Calculated properties

crystal & space group & case & method & remark & result & measured \\
\hline
Sc3OCl7 & P3m1 & - & r2SCAN+rVV10 & - & calculated min. direct gap 3.90 eV & - \\
BaIn2O4 & P2_1/c, no. 14 & - & r2SCAN & - & calculated min. direct gap 1.86 eV & band gap 2.8 eV (monoclinic, powder, diffuse reflectance) \\
PaS2I & Pmmn, no. 59 & - & r2SCAN+rVV10 & - & calculated min. direct gap 0.96 eV; calculated band gap including spin-orbit coupling 0.62 eV & - \\
SnH2F4 & Cc, no. 9 & - & r2SCAN+rVV10 & - & calculated min. direct gap 4.93 eV; calculated band gap including spin-orbit coupling 4.82 eV & - \\
ordered AgInTe1.5Se0.5 & C2, no. 5 & - & r2SCAN+rVV10 & - & calculated min. direct gap 0.49 eV; calculated band gap including spin-orbit coupling 0.35 eV & - \\
beta-GaS & - & - & r2SCAN+rVV10 & - & calculated min. direct gap 2.18 eV & smallest direct gap 2.92 eV (modulated reflectance at room temperature) \\
Cr2F5 & C2/c, no. 15 & - & r2SCAN+U & - & calculated min. direct gap 1.21 eV & - \\
Fe(SeO3)F & P2_1/c, no. 14 & - & r2SCAN+U & - & calculated min. direct gap 2.77 eV & - \\
CaCu2O3 & Pmmn, no. 59 & - & r2SCAN & - & calculated min. direct gap 1.19 eV & - \\
CaVCl4 & C2/m, no. 12 & - & r2SCAN+U+rVV10 & - & calculated min. direct gap 3.04 eV & - \\
Ag3As0.5P0.5O4 & P-43n & random alloy & HSE06 & The cell didn't keep the structure that is given, since the atoms of one kind of site moved 0.28 Å together, so its values are those of a distorted form & calculated min. direct gap 1.87 eV & - \\
ordered In1.5Ga0.5O3 & Ia-3, no. 206 & - & r2SCAN & - & calculated min. direct gap 1.85 eV & - \\
Ca2Ta2O7 & Fd-3m & - & r2SCAN & - & calculated min. direct gap 2.77 eV; calculated band gap including spin-orbit coupling 2.72 eV & - \\
NiS2 & R-3m, no. 166 & - & r2SCAN+rVV10 & - & calculated min. direct gap 0.62 eV & - \\
Cu4TiS4 & I-42m, no. 121 & - & r2SCAN & - & calculated min. direct gap 1.88 eV & - \\
CsLiGeSe3 & C2/m, no. 12 & - & r2SCAN+rVV10 & - & calculated min. direct gap 2.10 eV & - \\
C22H24Er2O16 & P-1, no. 2 & - & r2SCAN+rVV10 & 4f levels left out & calculated min. direct gap 3.79 eV & - \\
Sb(TeO3)Cl & Pnma, no. 62 & - & r2SCAN+rVV10 & - & calculated min. direct gap 3.80 eV; calculated band gap including spin-orbit coupling 3.68 eV & - \\
rhombohedral WS2 & - & - & r2SCAN+rVV10 & - & calculated min. direct gap 1.97 eV; calculated band gap including spin-orbit coupling 1.03 eV & smallest direct gap 2.06 eV (3R, 77 K, A exciton transition energy, exciton binding not added), optical gap 2.07 eV (3R) \\
Ba2ZnO3 & C2/c, no. 15 & - & r2SCAN & - & calculated min. direct gap 3.44 eV & - \\
alpha-AgGaO2 & R-3m & - & r2SCAN & - & calculated min. direct gap 2.32 eV & AgGaO2 (Pna21): band gap 2.2 eV (powder) \\
ordered PbZr0.5Ti0.5O3 & R3m, no. 160 & - & r2SCAN & - & calculated min. direct gap 3.17 eV; calculated band gap including spin-orbit coupling 2.96 eV & - \\
GeAs2Te4 & R-3m, no. 166 & - & r2SCAN+rVV10 & - & calculated min. direct gap 0.48 eV; calculated band gap including spin-orbit coupling 0.10 eV & - \\
Na2Ir(OH)6 & P-1, no. 2 & - & r2SCAN+rVV10 & - & calculated min. direct gap 0.61 eV & - \\